How well do first-principles methods describe AuCl (I41/amd)?

Density. Calculations give 7.804 g/cm³ with DFT-PBEsol, 7.807 g/cm³ with PBE+D3(BJ), 7.68 g/cm³ with rev-vdW-DF2, 7.75 g/cm³ with r2SCAN+D4, 7.92 g/cm³ with vdW-DF-cx, 7.46 g/cm³ with DFT-r2SCAN, 7.78 g/cm³ with optB86b-vdW, 6.7 g/cm³ with DFT-HSE06 and 7.95 g/cm³ with r2SCAN+rVV10. Experiment gives 7.57 g/cm³, 7.8 g/cm³ (293 K, pycnometry) and 7.6 g/cm³.

Lattice constant a. Calculations give 6.909 Å with DFT-r2SCAN, 7.134 Å with DFT-HSE06, 6.822 Å with DFT-PBEsol and 6.816 Å with PBE+D3(BJ). Measurements give 6.743 Å (tetragonal) and 6.734 Å (single crystal).